DFT results

We ran r2SCAN+D3(BJ) on a nanosheet of ScSbSeTe₂ (space group R3m) (N = 3 layers) (remark: doubtful) and found that its E_vac − E_VBM is 4.05 eV.

When the ordered Ga₀.₅Al₀.₅N(112̄0) surface (space group P3m1) (d_slab = 6.3 Å) is calculated with revPBE, the E_vac − E_VBM is 5.65 eV.

When the In₂GaAlN₄(112̄0) surface (space group R3m) (d_slab = 5.0 Å) is calculated with PBE, the E_vac − E_VBM is 4.99 eV.

When the YSc₂InN₄(100) surface (space group I4̄m2) (d_slab = 6.9 Å) is calculated with PBEsol, the E_vac − E_VBM is 3.76 eV.

We ran PBE on the SnGe₅(112̄0) surface (space group P3m1) (8.4 Å slab, dangling bonds saturated with H) and found that its E_vac − E_VBM is 4.52 eV.

We ran rSCAN on the hexagonal-diamond Ge(0001) surface (space group P6₃/mmc) (10.1 Å slab, dangling bonds saturated with H) and found that its E_vac − E_VBM is 4.59 eV.

When the ZrSiC₂(101̄0) surface (space group P6₃mc) (d_slab = 14.2 Å) is calculated with PBE, the E_vac − E_VBM is 3.20 eV.

When a nanosheet of α-SnSe (space group Pnma) (N = 3 layers) is calculated with HSE06@PBE, the E_vac − E_VBM is 4.64 eV. Experimentally, SnSe (orthorhombic (GeS-type, Pnma)) has an ionisation energy of 4.92 eV ((100) face, XPS secondary cut-off).